Computed values

With SOGGA, we obtain for Mn$_4$BeSn$_7$ (space group Imm2, No. 44) (well-separated dopants) a near-Fermi-level density of states (DOS, window half-width ≈ 0.4 eV) of 0.581 states/eV per atom, a spin polarization ratio near the Fermi energy of -23.43 % and a highest spin moment of any atom of 2.287 Bohr magnetons. Calculations on a neutral Al monovacancy (VAl) in NiCu$_2$Al (space group Cm, No. 8) (36-atom supercell) with hybrid DFT (HSE06) yield a near-Fermi-level density of states (DOS, window half-width ≈ 0.4 eV) of 0.348 states/eV per atom. With DFT (LDA), we obtain for a substitutional P impurity at the C site (PC) in Y$_6$In$_2$C (space group Fm$\bar{3}$m, No. 225) (1 of 4 replaced) a near-Fermi-level density of states (DOS, window half-width ≈ 0.4 eV) of 0.705 states/eV per atom. With hybrid DFT (HSE06), we obtain for ScFe4Al8 (space group I4/mmm) a near-Fermi-level density of states (DOS, window half-width ≈ 0.4 eV) of 0.336 states/eV per atom, a spin polarization ratio near the Fermi energy of -26.83 % and a highest spin moment of any atom of 2.488 Bohr magnetons. As measured, it has an ordered moment of 1.19 μB (single crystal, for Fe, 8 K, single-crystal neutron diffraction). With r²SCAN+rVV10, we obtain for a neutral Y monovacancy (VY) (next to 8 Mg and 6 Y) in Mg$_2$Y$_3$Sc (space group P4/mmm, No. 123) (54-atom supercell) a near-Fermi-level density of states (DOS, window half-width ≈ 0.4 eV) of 1.254 states/eV per atom. Calculations on a substitutional Ta impurity at the Cr site (TaCr) in cubic Laves phase NbCr$_2$ (1 of 16 replaced) with SCAN yield a near-Fermi-level density of states (DOS, window half-width ≈ 0.4 eV) of 0.974 states/eV per atom. With DFT-PBEsol, we obtain for a substitutional As impurity at the Sb site (AsSb) (5-fold site) in La$_2$PtNi$_4$Sb$_3$ (space group C222, No. 21) (1 of 9 replaced) a near-Fermi-level density of states (DOS, window half-width ≈ 0.4 eV) of 0.708 states/eV per atom. With hybrid DFT (HSE06), we obtain for LaPd$_2$ZnHg (space group F222, No. 22) a near-Fermi-level density of states (DOS, window half-width ≈ 0.4 eV) of 0.438 states/eV per atom and an enthalpy of mixing ΔH$_{mix}$ from the I4/mmm end members LaPd$_2$Zn$_2$ and LaPd$_2$Hg$_2$ of 13.97 meV per atom. With DFT (LDA), we obtain for Sc$_2$ZnAl$_2$ (space group P4/mbm, No. 127) a near-Fermi-level density of states (DOS, window half-width ≈ 0.4 eV) of 0.551 states/eV per atom. With DFT-PBEsol, we obtain for a neutral As monovacancy (VAs) in Zr$_5$Si$_2$As (space group Fmmm, No. 69) (32-atom supercell) a near-Fermi-level density of states (DOS, window half-width ≈ 0.4 eV) of 0.897 states/eV per atom. Calculations on a substitutional La impurity at the Ba site (LaBa) in Ba$_2$Pt$_8$As (space group Cm, No. 8) (1 of 6 replaced) with DFT-PBEsol yield a near-Fermi-level density of states (DOS, window half-width ≈ 0.4 eV) of 0.505 states/eV per atom. With DFT-PBEsol, we obtain for Fe substituting for Mn in MnAl (space group Pm-3m) (1 in 16) a near-Fermi-level density of states (DOS, window half-width ≈ 0.4 eV) of 0.931 states/eV per atom, a spin polarization ratio near the Fermi energy of -71.91 %, a total spin moment per cell of 28.43 Bohr magnetons and a highest spin moment of any atom of 2.170 Bohr magnetons. With r²SCAN+SOC, we obtain for a neutral Rh vacancy (5-fold site) in Ca2Rh3AlSi4 (space group P-4m2) (30-atom cell) a near-Fermi-level density of states (DOS, window half-width ≈ 0.4 eV) of 0.438 states/eV per atom. Calculations on V$_2$MoAl (space group P4$_2$/mmc, No. 131) with hybrid DFT (HSE06) yield a near-Fermi-level density of states (DOS, window half-width ≈ 0.4 eV) of 0.721 states/eV per atom. Calculations on Y$_5$CuTe$_4$ (space group I4/m, No. 87) with DFT (r2SCAN) yield a near-Fermi-level density of states (DOS, window half-width ≈ 0.4 eV) of 0.517 states/eV per atom. Calculations on a substitutional Ga impurity at the Si site (GaSi) (6-fold site) in Zr$_2$Ni$_{12}$Si$_7$ (space group P$\bar{3}$, No. 147) (1 of 14 replaced) with rVV10 (remark: doubtful: the average over energy may be far from the value at the Fermi level itself, and can even change the other way) yield a near-Fermi-level density of states (DOS, window half-width ≈ 0.4 eV) of 0.537 states/eV per atom.